- Pb2GeSi5 in Cm, No. 8: PET-OMat-S (machine-learned potential) V/N 25.3 Å³ per atom
- CaCdSnH2 in P3m1, No. 156: MACE-MPA-0 (machine-learned potential) ΔHf -0.22 eV per atom
- SnSeTe in P3m1, No. 156, -2% biaxial strain in the (0001) plane: PBE+D3(BJ) DOS near EF (about ±0.2 eV) 0.461 states/eV per atom, average Fermi velocity 5.702 10⁵ m/s, strain energy 1.404 meV atom⁻¹, mean in-plane normal stress in the tension-positive convention -0.268 GPa
- SnSSe, sheet: DFT-PBEsol computed minimum direct band gap 1.358 eV
- strontiofluorite (strontium fluoride), at 4 GPa: DFT-PBE V/N 15.9 Å³ per atom; vs experimental value: SrF2 (Fm-3m) at ambient pressure: volume = 15.54 Å³/atom (diffraction)
- Sc2Ru3Pd3C2 in P-4m2, No. 115: PET-OMat-S (machine-learned potential) ΔHf -0.27 eV per atom
- Ni3Sn2Bi2 in C2/m, No. 12, +0.75% biaxial strain in the (001) plane: DFT (LDA) DOS near EF (about ±0.2 eV) 0.460 states/eV per atom, strain energy 1.058 meV atom⁻¹, mean in-plane normal stress in the tension-positive convention 1.130 GPa
- Co2HfSi2 in I4/mmm, +0.8% biaxial strain in the (001) plane: DFT-PBEsol unit-cell parameter a 3.728 Å, unit cell dimension c 9.492 Å, crystal density 8.875 g/cc, average nearest-neighbor distance 2.357 Å, minimum distance from Hf to its nearest neighbors 2.878 Å, largest Hf–ligand distance in the first coordination shell 3.018 Å